DFT results

Within DFT-PBEsol, Zr₂N₂Se (P-3m1) is found to have a volume of 15 Å³ per atom. GaAl₅P₅As (Cm) ((001)-plane biaxial strain: -1%) was studied in DFT-PBEsol, where its energy relative to the unstrained cell equals 2.272 meV/atom and its mean in-plane stress, positive in tension equals -1.763 GPa. Within DFT-HSE06, InGa₂ (I4/mmm) (remark: doubtful: it includes the strain energy of another functional's geometry) is found to have an energy of formation of 0.1 eV per atom. Within DFT (LDA), Ga2Al2As3Bi (Cmm2) is found to have an energy of formation of -0.2 eV per atom. As measured, BaZr0.5Sn0.5O3 (alloy, Pm-3m) has a band gap of 4.2 eV (UV-vis diffuse reflectance at room temperature). Ba₂ZrSnO₆ (P4/mmm) was studied in evGW@r²SCAN, where its calculated band gap equals 4.5 eV. As measured, MoO2 (monoclinic, P21/c) has a highest zone-centre phonon of 740 cm⁻¹ (film, Raman spectroscopy). tetragonal MoO₂ (under +3.6% shear between [110] and [001]) was studied in SevenNet-l3i5 (machine-learned potential) (remark: without LO-TO splitting), where its top optical phonon equals 823 cm⁻¹. Within PET-OMat-S (machine-learned potential), Zn₃SnS₄ (I-42m) (remark: doubtful: the cell is unstable against strain in DFT) is found to have an elastic constant C11 of 72.10 GPa, an elastic constant C12 of 51.28 GPa, an elastic constant C13 of 50.73 GPa, an elastic constant C33 of 62.55 GPa and an elastic constant C44 of -434.2 GPa. MgCd2STe2 (P3m1) was studied in DFT-HSE06, where its volume equals 31 Å³ per atom. Within DFT-PBEsol, MoWCo₆ (Cmmm) is found to have a bulk modulus of 283 GPa. Within DFT (LDA), SrAuAs (P63/mmc) (on the lattice of SrAgAs) (remark: doubtful: differences from other cells or methods may come from unequal k-meshes, smearings or other settings) is found to have a lowest optical phonon at the zone centre (negative if imaginary) of 40.73 cm⁻¹. Mn6Mo2W (Fmmm) was studied in GAM (remark: doubtful), where its energy of formation equals 0.2 eV per atom. YMoB4 (P6/mmm) was studied in PBEsol+DMFT, where its largest lasting moment of a d shell in the paramagnet equals 0.079 μB, its largest instantaneous moment of a d shell equals 1.738 μB and its mass enhancement of the quasiparticles equals 1.065. TaPd (P4/nmm) (-0.8% uniaxial strain along [100]) was studied in MS-B86bl, where its volume equals 16 Å³ per atom. Within DFT-r2SCAN, LaAgZnAl₂ (I-4m2) is found to have an energy of formation of -0.4 eV per atom. Ag2Al2S3Se (C2) was studied in DFT-HSE06, where its calculated smallest direct gap equals 2.937 eV. Within DFT-HSE06, SmNi₂P₂ (Fmmm) ((001)-plane biaxial strain: +3%) is found to have a calculated band gap of 0.0 eV. Ru₄Al₃In₉ (P1) ((001)-plane biaxial strain: +2.4%) was studied in TPSSh, where its calculated smallest direct gap equals 0.912 eV. ZrTaRu₂ (Fm-3m) was studied in PBEsol+DMFT, where its largest lasting moment of a d shell in the paramagnet equals 0.140 μB, its largest instantaneous moment of a d shell equals 1.492 μB and its mass enhancement of the quasiparticles equals 1.128. PbAgBi (P6₃mc) was studied in EV93, where its density of states within about 0.2 eV of the Fermi level equals 0.285 states/eV per atom. As measured, unstrained TiO2 (rutile, P42/mnm) has a static permittivity of 173 (single crystal, along the principal crystal axis). Within DFT-PBEsol, baddeleyite-type TiO₂ (under +3% shear between [100] and [010]) is found to have a static permittivity of 28. In₄GaAl₃P₈ (I-4m2) was studied in DFT-r2SCAN, where its hole mass (harmonic mean over directions) equals 0.260 m_e. As measured, unstrained ZnSiO3 (C2/c) has a volume of 11.05 Å³/atom (diffraction). Within MACE-MPA-0 (machine-learned potential), ZnSiO₃ ilmenite (-1.5% strain applied along the [1-100] axis) is found to have a volume of 9 Å³ per atom. Na₂AgScCl₆ (R-3) was studied in r²SCAN+D3(BJ)-ATM, where its mean electron mass equals 1.65 electron masses. Pb₅Se₃Te₂ (R3m) was studied in DFT-PBEsol, where its volume equals 39 Å³ per atom.